Q: What does DFT (r2SCAN) give for MnNi3 (P4/mmm)?
A: The maximum local spin moment is 3.436 μB.
Experiment gives MnNi3 (Pm-3m) an ordered moment of 3.5 μB (for Mn, neutron diffraction).

Task: estimate the DFT (LDA) result for vanadium(III) oxychloride (#59) (remark: doubtful: it relaxed to a cell whose proportions differ from the given one's by over 8%).
Answer: maximum local spin moment 2.054 μB
Experiment gives VOCl (Pmmn) an ordered moment of 1.48 μB (orthorhombic, for V, 4 K).

Q: What does rSCAN give for the lithium indium iron oxide LiInFe<sub>4</sub>O<sub>8</sub> (#216) (remark: not the ground state; doubtful)?
A: The maximum local spin moment is 4.134 μB.

Q: What does LAK give for ordered MnS<sub>0.5</sub>Se<sub>0.5</sub> (#187)?
A: The maximum local spin moment is 4.143 μB.

Q: What does DFT (r2SCAN) give for CoNbO2F2 (C2/c)?
A: The maximum local spin moment is 2.190 μB.

Q: What does DFT (LDA) give for MnFe<sub>2</sub>Al intermetallic (#139) (-0.75% biaxial strain in the (100) plane)?
A: The maximum local spin moment is 2.003 μB.

Task: estimate the PBE+U result for perovskite yttrium chromite (remark: not the ground state).
Answer: maximum local spin moment 2.801 μB
In the lab, YCrO3 (Pnma) shows an ordered moment of 2.96 μB (for Cr, 4.2 K).

Task: estimate the DFT (r2SCAN) result for the copper bismuth chromium oxide Cu<sub>2</sub>Bi<sub>2</sub>Cr<sub>2</sub>O<sub>9</sub> (#14).
Answer: maximum local spin moment 1.790 μB

Q: What does DFT (PBEsol) give for the barium manganese antimonide BaMnSb<sub>2</sub> (#139)?
A: The maximum local spin moment is 3.617 μB.
When it is measured, the ordered moment is 3.95 μB (for Mn, at 4 K, by neutron diffraction, on a single crystal).

Q: What does DFT (PBE) give for CuIn<sub>2</sub>GeO<sub>6</sub> (#187)?
A: The maximum local spin moment is 0.000 μB.

Q: What does DFT (r2SCAN) give for K<sub>2</sub>Co<sub>2</sub>P<sub>2</sub>O<sub>9</sub> (#2)?
A: The maximum local spin moment is 2.900 μB.

Q: What does AM05 give for nickel orthotellurate (#146) (remark: not the ground state)?
A: The maximum local spin moment is 1.557 μB.
In experiments on Ni3TeO6 (R3), the ordered moment is 2.03 μB (for Ni, neutron powder diffraction).